InAg₄Y₃Se₈ in C2/m was studied in HSE06, where its theoretical band gap equals 1.36 eV.

Ga₂S₃ in R3̄c was studied in HSE06, where its theoretical band gap equals 1.53 eV. Experimentally, Ga2S3 (Cc) has a band gap of 2.8 eV.

ZnPb₅Se₂Te₄ in P3m1 was studied in HSE06, where its theoretical band gap equals 0.99 eV.

ScPOTeSe₂ in P1 was studied in r²SCAN, where its theoretical band gap equals 1.07 eV.

Within HISS, Sr₂CN₂F₂ in P3̄m1 (+1% axial strain in the [11̄00] direction) is found to have a theoretical band gap of 5.55 eV.

In₂CuAgSe₄ in I4̄ was studied in HISS, where its theoretical band gap equals 1.35 eV. In experiments on In2CuAgSe4 (alloy, I-42d), the band gap is 1.09 eV (film, 300 K, optical transmission).

ordered Ga₀.₈Al₀.₂P₀.₆As₀.₄ in R3m (biaxially strained by +3% in the (101̄0) plane) was studied in HSE06, where its theoretical band gap equals 1.58 eV.

Within DD-r²SCANH, In₂SeI₄ in I4/mmm is found to have a theoretical band gap of 1.88 eV.

AgSbF₆ in R3̄ (at p = 12 GPa) was studied in HSE06, where its theoretical band gap equals 3.82 eV.

Within PBEsol+SOC, SnCoBa₂ in R3m is found to have a theoretical band gap of 0.00 eV.

Within TASK, ordered Mg₂Ge₀.₅Si₀.₅O₄ in P3m1 is found to have a theoretical band gap of 6.13 eV.

Within PBEsol+D3(BJ), ordered MgTe₀.₂Se₀.₈ in Immm is found to have a theoretical band gap of 0.86 eV.

Within HSE06, Ti₂N in Pnnm (fixed Hf₂N cell) is found to have a theoretical band gap of 0.00 eV.

Within HSE06, Zn₃SSeTe in Imm2 is found to have a theoretical band gap of 2.05 eV.

Within TPSSh, RbLi₂PSe₄ in I4̄2m is found to have a theoretical band gap of 2.40 eV.

Within HISS, ordered K₂Si₀.₅Ge₀.₅P₂ in I222 (+2% axial strain along [001] at fixed cross-section) is found to have a theoretical band gap of 2.12 eV.

Sr4PbS5 in I4/mmm was studied in HSE06, where its theoretical band gap equals 1.99 eV.

Within DD-r²SCANH, ordered Cd₀.₂₅Hg₀.₂₅Zn₀.₅S in Cm (at p = 4 GPa) is found to have a theoretical band gap of 2.54 eV.

Within GGA-PBEsol, GaHfCo₂ in P4/mmm (biaxially strained by +3% in the (001) plane) is found to have a theoretical band gap of 0.00 eV.

Within Hartree-Fock, HfSeH₂ in R3̄m is found to have a theoretical band gap of 6.97 eV.

Within HSE06, CuYBaSe₃ in Cmcm is found to have a theoretical band gap of 1.84 eV.

Within DD-RSH-CAM, NiSiO3 in R-3 (-2.25% uniaxial strain along [0001], other dimensions held) is found to have a theoretical band gap of 8.01 eV.

Within LDA+SOC, NH₄At in Imm2 is found to have a theoretical band gap of 1.98 eV.

Within HISS+SOC, IrTaGe in P6̄m2 is found to have a theoretical band gap of 0.00 eV. Experiment gives IrTaGe (cubic half-Heusler (LiAlSi-type), F-43m) a band gap of 1.64 eV (ceramic, 300 K, UV-vis diffuse reflectance).

GaAl₂Co₂Si in Imma was studied in HISS, where its theoretical band gap equals 0.00 eV.

Within DD-RSH-CAM+SOC, Ba₃P₂O₂Se₆ in P3̄m1 ((0001) biaxial strain, ε_∥ = +1.5%, ε_⊥ = 0) is found to have a theoretical band gap of 2.70 eV.

TiMg in Cmme was studied in HSE06, where its theoretical band gap equals 0.00 eV.

Be₄Si₃CN₈ in C2 (-3.6% axial strain along [001] at fixed cross-section) was studied in HSE06, where its theoretical band gap equals 5.05 eV.

Within HSE12, CdPt5P in P4/mmm is found to have a theoretical band gap of 0.00 eV.

Zn₂CdO₃ in Cmc2₁ was studied in LDA+U, where its theoretical band gap equals 0.63 eV.

Within evGW@r²SCAN, In₂NaClBr₂ in I4/mmm is found to have a theoretical band gap of 3.12 eV.

Within DD-RSH-CAM, ordered Zn₀.₂₅Cd₀.₇₅Se in P4̄3m is found to have a theoretical band gap of 1.91 eV.